1. hexagonal AuAgCo2In2 (P-6m2): PBEsol (remark: not the ground state) net magnetic moment μ 0.47 Bohr magnetons per atom
2. α-aluminium oxide (R-3c): SevenNet-l3i5 (machine-learned potential) V/N 8.8 Å^3/atom [expt.: volume 8.50 Å³/atom (diffraction)]
3. trigonal TiSn2S5Se (P3m1), on the lattice of HfSn2S5Se: r2SCAN+D3(BJ) electron effective mass 0.53 m_e
4. rhombohedral In2CS (R3m), -1% biaxial strain in the (0001) plane: PET-OMat-S (machine-learned potential) V/N 21.1 Å^3/atom
5. Al2NP (P-4m2), +2.4% biaxial strain in the (110) plane: PBE strain-induced change in total energy 9.852 meV per atom, mean in-plane stress σ_∥ (positive = tensile) 4.213 GPa
6. TiCo (Pm-3m): PBEsol V/N 12.7 Å^3/atom
7. monoclinic CoNi4Si10 (C2/m): MACE-MPA-0 (machine-learned potential) ΔE_f -0.39 eV atom⁻¹
8. trigonal ordered AlSe0.25S0.75 (P-3m1), P-3m1 order with 17% unlike pairs: PBE+D3(BJ) ΔE_f -0.86 eV atom⁻¹
9. AgCu5Sn2 (Pmm2), -0.8% biaxial strain in the (001) plane: LDA D(E) averaged from about 0.2 eV below to about 0.2 eV above E_F 0.258 states/eV per atom
10. CoNi7Si3Ge (Pm), +2.4% uniaxial strain along [001]: PET-OMat-S (machine-learned potential) V/N 11.2 Å^3/atom
11. M'-yttrium orthotantalate (P2/c), started as Pc: PBEsol calculated electronic band gap 3.97 eV [expt.: optical gap 5.1 eV (at an unstated temperature, from absorption and luminescence, on a powder)]
12. cubic W3Pt (Pm-3m): MACE-MPA-0 (machine-learned potential) VRH shear modulus G 92.53 GPa, Young's modulus (Voigt–Reuss–Hill average) 252.2 GPa, c11 406.0 GPa, c12 256.6 GPa, c44 106.8 GPa, ν_VRH 0.363